Simulation summary

CeNiAs in P63/mmc by GGA-PBEsol -> G_Hill 53.83 GPa, Young's modulus E in the Hill approximation 139.8 GPa, elastic modulus C11 205.6 GPa, elastic modulus C12 112.7 GPa, elastic modulus C13 67.33 GPa, elastic modulus C33 158.2 GPa
wulfenite (lead(II) molybdate) in I41/a, (001)-oriented surface, film thickness 9.0 Å by GGA-PBEsol -> mean NN distance 1.900 Å, film thickness measured between the outermost atomic centers 7.754 Å, closest atom–atom distance 1.742 Å
ordered SrZr0.5Ti0.5O3 in Fm-3m by GGA-PBE -> E_form -3.21 eV/atom
Al2InP3 in P3m1, point defect P_In^{0}, biaxial ε_∥ = -2.4% in (0001) ({111} in cubic indices), 24 atoms/cell, μ_i from the pure elements by GGA-PBEsol -> defect formation energy 1.40 eV
hexagonal Na3Bi in P63/mmc, (0001) surface, 4.8 Å film by HSE -> computed band gap 0.58 eV [lab value: Na3Bi (P63/mmc): band gap 0.3 eV (film, 2 layers, 5 K, scanning tunnelling spectroscopy)]
NiNb4Si in P4/mcc by PW91 (remark: doubtful: it includes the strain energy of another functional's geometry) -> E_form -0.35 eV/atom
NiPd in R-3m, (10-10)-oriented surface, film thickness 6.1 Å by GGA-PBEsol (remark: doubtful: it includes the strain energy of another functional's geometry) -> E_surf 2.03 J m-2
YCu2 in Imma by DFT-LDA -> density of states within about 0.2 eV of the Fermi energy 0.611 states/eV per atom